We ran r2SCAN meta-GGA on CuNi$_2$Ti (P4/mmm) and found that its calculated bandgap is 0.0 eV. When the (010) CdCu$_2$GeS$_3$Se surface (Cm) (3.9 Å thin film) is calculated with r2SCAN meta-GGA, the calculated bandgap is 1.9 eV. We ran DFT-LDA on BaSrIn4O8 (Pm) and found that its calculated bandgap is 2.0 eV. We ran HSE06 hybrid DFT on the (001) wolframite-type FeO$_4$W surface (7.4 Å thin film) and found that its calculated bandgap is 2.2 eV. We ran HSE12s on La$_6$LuO$_2$Y (Pmma) and found that its calculated bandgap is 0.0 eV. We ran r2SCAN meta-GGA on Ca$_4$Zn$_3$ (Fmmm) and found that its calculated bandgap is 0.0 eV. We ran TASK on K2NiF4-type Ca$_2$GeO$_4$ and found that its calculated bandgap is 4.8 eV. When the (010) Ir$_2$Sn$_3$ surface (C2/c) (12.0 Å thin film) is calculated with HSEsol, the calculated bandgap is 0.0 eV. We ran HSE06 hybrid DFT on the (110) In$_3$Ir surface (Pnma) (11.1 Å thin film) and found that its calculated bandgap is 0.0 eV. In the lab, bulk In3Ir (P42/mnm) shows a band gap of 0 eV (metallic, no gap). When the (100) PtSi$_2$Ti surface (Pmn2$_1$) (4.0 Å thin film) is calculated with DFT (PBEsol), the calculated bandgap is 0.0 eV. We ran TM on CaAuAl2 (Cmcm) and found that its calculated bandgap is 0.0 eV. We ran HSE03 on FeMoO4Cl (P4/nmm) (remark: not the ground state; doubtful: the k-points may have missed a band edge, or a crossing of bands) and found that its calculated bandgap is 2.7 eV. When the (110) S$_6$Sn$_5$ surface (C2/m) (11.8 Å thin film) is calculated with PBEsol+D3(BJ) (remark: doubtful: the cells may differ in a second way, such as a distortion that only some of them made, so their differences needn't come from the stated change), the calculated bandgap is 0.8 eV. When a (110)-oriented slab of Cs$_2$F$_6$RbSc (thickness ≈ 13 Å, indices referred to the ordered cell, Cl substituted for the outermost F) is calculated with DFT-LDA, the calculated bandgap is 3.3 eV. We ran HSE06 hybrid DFT on the (110) Au$_2$Y$_3$Zn surface (P4/mmm) (10.1 Å thin film) and found that its calculated bandgap is 0.0 eV. We ran M06 on InGaAl4Sb2As4 (Cm) and found that its calculated bandgap is 1.6 eV. When BaGaAlSe4 (P4/nbm) is calculated with DD-r2SCANH, the calculated bandgap is 3.4 eV. When the (010) surface of CuNbO3 (P-1) (9.0 Å film) is calculated with HSE06 hybrid DFT, the calculated bandgap is 2.4 eV. Experimentally, bulk CuNbO3 (C2/m) has a band gap of 1.89 eV (powder, diffuse reflectance). We ran HISS on the (0001) Bi$_2$CaIn$_2$ surface (P6$_3$/mmc) (9.2 Å thin film) and found that its calculated bandgap is 0.0 eV. We ran HSE06 hybrid DFT on the (10$\bar{1}$0) Cl$_6$Cs$_2$Sn surface (P$\bar{3}$m1) (12.5 Å thin film) and found that its calculated bandgap is 4.2 eV. Experiment gives bulk Cl6Cs2Sn (vacancy-ordered double perovskite, Fm-3m) a band gap of 3.9 eV. We ran r2SCAN meta-GGA on the (100) Mo$_8$V$_3$ surface (C2/m) (9.4 Å thin film) and found that its calculated bandgap is 0.0 eV. We ran HSEsol on S$_2$Sb$_5$Se$_5$ (C2/m) and found that its calculated bandgap is 0.0 eV. We ran r2SCAN+rVV10 on the (100) CoSi surface (Pnma) (5.3 Å thin film) and found that its calculated bandgap is 0.0 eV. When the (100) Ca$_2$HfO$_4$ surface (Pbam) (5.7 Å thin film) is calculated with HISS, the calculated bandgap is 3.6 eV. We ran HSE06 hybrid DFT on Zr3TiO8 (Cmmm) and found that its calculated bandgap is 4.2 eV. We ran HSE06 hybrid DFT on Fe$_2$PtRe (C2/m) (remark: not the ground state) and found that its calculated bandgap is 0.0 eV. We ran HSE06 hybrid DFT on the (110) surface of AuAg4 (I4/mmm) (4.1 Å film) and found that its calculated bandgap is 0.0 eV. When BiSbSrZn (I4/mmm) is calculated with HSE06 hybrid DFT, the calculated bandgap is 0.0 eV. We ran N12 on the (100) Ca$_4$InZn$_3$ surface (I4/mmm) (13.0 Å thin film) and found that its calculated bandgap is 0.0 eV. When the (100) Cu$_2$Ni$_5$Ti surface (I4/mmm) (7.2 Å thin film) is calculated with HSE06 hybrid DFT, the calculated bandgap is 0.0 eV. When ClI$_7$Mo$_2$O$_2$ (P1) is calculated with HSE06 hybrid DFT, the calculated bandgap is 0.0 eV. When 9R perovskite BaO$_3$Si is calculated with AM05, the calculated bandgap is 3.5 eV.